Compound  Space group  Case  Theory  Remark  Result  observed
Ag6V2F9  C2/c, #15  -  r2SCAN+U  -  bulk modulus 58 GPa; shear modulus 17 GPa; Young's modulus 47 GPa  -
hexagonal Bi2Ge2Te5  P-3m1, #164  -  r2SCAN+D4  -  volume 31.4 Å³/atom  -
PbFCl-type CaHCl  -  -  HSE  -  calculated least direct gap 4.97 eV  -
AuCu3-type GdSn3  -  -  r²SCAN  -  largest atomic moment 7.13 μB; magnetisation 0.00 T; size of the spin polarisation at Fermi level 0.0 %; lead of parallel spins over the best other order -27 meV per magnetic atom  -
Sr2Pd3O4Cl2  I4/mmm, #139  -  r²SCAN  -  volume 19.0 Å³/atom  -
YCo2  I4_1/amd, #141  -  r2SCAN with spin-orbit coupling in second variation  -  orbital moment of the most magnetic atom in r2SCAN 0.064 μB  -
SrAlF5  P212121  -  r²SCAN  -  electronic permittivity by r2SCAN 2.12  -
orthorhombic CsPbCl3  Pnma  -  r²SCAN  -  volume 35.6 Å³/atom  CsPbCl3 (Pm-3m): volume 35.22 Å³/atom (diffraction)
Na3Li4Cu2Cl11  P-1, #2  element: Cu  PBEsol+U+V (U and V by linear response)  -  largest moment of an atom by PBEsol+U+V 0.58 μB  -
BeNi2F9  P1  -  r2SCAN+U  -  formation energy -2.07 eV/atom  -
HoBi2O4Br  P4/mmm  -  r2SCAN+rVV10  4f moments left out  magnetic moment 0.00 μB/atom  -
La4CoCd  F-43m  -  r²SCAN  -  formation energy -0.16 eV/atom  -
SrB2O3F2  P6_3cm, #185  -  HSE  -  volume 10.0 Å³/atom  -
K4Cu4Co3S8  P1  -  r²SCAN  -  volume 20.0 Å³/atom  -
Rb2TlLuF6  P2_1/c, #14  -  HSE  -  volume 21.1 Å³/atom  -
Mg4HgS5  P-3m1, #164  -  r2SCAN+rVV10  -  formation energy -1.35 eV/atom  -
NbPd2Zn  P4/mmm, #123  -  the RPA on formation and cohesion (on PBEsol's orbitals)  -  formation energy by the RPA -0.50 eV per atom  -
SrP2N4  Ama2, #40  -  r²SCAN  -  formation energy -1.03 eV/atom  -
MnO2  Pa-3, #205  -  r²SCAN  -  largest atomic moment 2.47 μB; magnetisation 0.00 T; lead of parallel spins over the best other order -74 meV per magnetic atom  MnO2 (rutile, P42/mnm): ordered moment 2.34 μB (for Mn, neutron scattering)
Rh4Pt4B  I4/mmm, #139  -  r²SCAN  -  density 15.91 g/cm³; cohesive energy 5.70 eV/atom; states at Fermi level 0.93 per eV per atom  -
KNa2BiF6  R3, #146  -  an optimally tuned hybrid with spin-orbit coupling  -  calculated band gap 8.13 eV  -
Mg2VB6  P6/mmm, #191  -  GGA-PBE  -  density 3.44 g/cm³; energy above competing phases 20 meV/atom; cohesive energy 5.41 eV/atom; states at Fermi level 0.27 per eV per atom  -
NaNbCl6  R3, #146  -  r2SCAN+rVV10  -  exfoliation energy 10.6 meV/Å²  -
Ag2YScO4  C2/m, #12  -  GGA-PBE  -  magnetic moment 0.00 μB/atom  -